Comparing methods with experiment: electronic dielectric constant

zinc-blende CdTe (F-43m). Calculations give 6.96 with PBE0, 8.37 with revPBE+D3, 7.04 with HSE06, 9.29 with LDA and 9.05 with PBE. In the lab it is 7.1 (zincblende, 300 K) and 7.3 (single crystal, 293 K, polished on cloth, infrared reflectivity).

YAG (Y3Al5O12) (Ia-3d). Calculations give 3.3 with HSE06, 3.67 with PBEsol, 3.65 with LDA, 3.29 with PBE0 and 3.63 with PBE. Measurements give 3.5 (garnet).

alpha-quartz SiO2. Calculations give 2.481 with PBEsol, 2.34 with HSE06, 2.497 with LDA, 2.38 with r2SCAN and 2.424 with PBE+D3(BJ). Measurements give 2.4 (α-quartz).

rutile CoF2. Calculations give 2.41 with HSE06, 2.41 with r2SCAN+U and HSE06 and 2.38 with r2SCAN+U shifted to the HSE06 gap. Experiment gives 2.25 (rutile, single crystal, in the basal plane, 300 K, infrared reflectivity).

beta-InSe (P63/mmc). Calculations give 7.08 with r2SCAN+rVV10 and r2SCAN, 8.01 with r2SCAN+rVV10 with independent particles and r2SCAN+rVV10's gap, 7.08 with r2SCAN, 6.85 with HSE06 and 7.48 with r2SCAN+rVV10 shifted to the HSE06 gap. In the lab it is 6.7 (β, in the basal plane, 298 K, Lorentz oscillator reflectance fit).

antifluorite Mg2Ge (Fm-3m). Calculations give 13.5 with HSE06, 13.3 with HSEsol, 16.9 with PBE, 17 with BLYP and 13 with r2SCAN. Measurements give 13.9.

rock-salt EuO. Calculations give 8.76 with HSE06. Measurements give 4.5 (optical measurement) and 5.

BN (F-43m). Calculations give 4.632 with PBEsol, 4.593 with PBE+D3(BJ), 4.4 with HSE06, 4.45 with r2SCAN and 4.56 with LDA. In the lab it is 4.5 (zincblende) and 4.46 (zincblende, 300 K).